DFT results

ordered PtIn1.5Ga0.5 [P-4m2] by MACE-MPA-0 (machine-learned potential) → incompressibility 84 GPa
ScCu2InO4 [P-3m1] by PBE+U+D3(BJ)-ATM → incompressibility 130 GPa
cubic perovskite lead metagermanate by DFT-PBE → incompressibility 161 GPa; vs observed: bulk modulus = 196 GPa (powder, Birch-Murnaghan fit to diamond-anvil-cell P-V data)
rock-salt cobalt monohydride by PET-OMat-S (machine-learned potential) → incompressibility 204 GPa
LaYSc2O6 [P-3m1] by MACE-MPA-0+D3(BJ) (machine-learned potential) → incompressibility 146 GPa
Hg2Zn2S3Se [P3m1] by PET-OMAD-S (machine-learned potential) → incompressibility 61 GPa
diamond-cubic germanium by DFT-PBEsol → incompressibility 68 GPa; vs observed: bulk modulus = 77.2 GPa (diamond, 298 K)
vacancy-ordered double perovskite Cs2PdI6, fixed Rb2PdI6 cell by PET-OMat-S (machine-learned potential) → incompressibility 11 GPa
LiBiO3 [R-3c] by SevenNet-l3i5 (machine-learned potential) → incompressibility 96 GPa
InGaSSe [Pm] by SevenNet-l3i5+D3(BJ) (machine-learned potential) → incompressibility 33 GPa
Bi3As5 [R3m] by MACE-MPA-0 (machine-learned potential) (remark: doubtful: it relaxed to a cell whose proportions differ from the given one's by over 8%) → incompressibility 40 GPa
HfZr2Nb2N5 [R3m] by MACE-MPA-0 (machine-learned potential) → incompressibility 279 GPa
NbNi2Ga [P4/mmm] by PET-OMat-S (machine-learned potential) → incompressibility 173 GPa
ZrMoN2 [R-3m] by MACE-MPA-0 (machine-learned potential) → incompressibility 225 GPa
Mn2ZrGeO6 [R3] by MACE-MPA-0 (machine-learned potential) → incompressibility 168 GPa
CuAu-ordered InGaSb2 [P-4m2] by DFT-PBE → incompressibility 40 GPa
LuCu2Tl [Fm-3m] by PET-OMAD-S (machine-learned potential) → incompressibility 90 GPa
rubidium germanium tribromide [Pm-3m], fixed RbSnBr3 cell by PET-OMat-S (machine-learned potential) → incompressibility 10 GPa
Sn2Pb2CGe3 [R3m] by PET-OMat-S (machine-learned potential) → incompressibility 45 GPa
TaVCN [P4/mmm] by PET-MAD-S 1.6 (machine-learned potential) → incompressibility 289 GPa
PtAgCuAl [Pmmm] by EAM (force field) (remark: doubtful: it relaxed to a cell whose proportions differ from the given one's by over 8%) → incompressibility 142 GPa
LiNbO3-type magnesium titanium trioxide by SevenNet-0+D3(BJ) (machine-learned potential) → incompressibility 163 GPa; vs observed: MgTiO3 (R-3): bulk modulus = 161 GPa (single crystal, high-pressure single-crystal X-ray diffraction)
CdCo3O4 [P-4m2] by PET-OMat-S (machine-learned potential) (remark: not the ground state) → incompressibility 116 GPa
TaW6Mo [R-3m] by PET-OMat-S (machine-learned potential) → incompressibility 277 GPa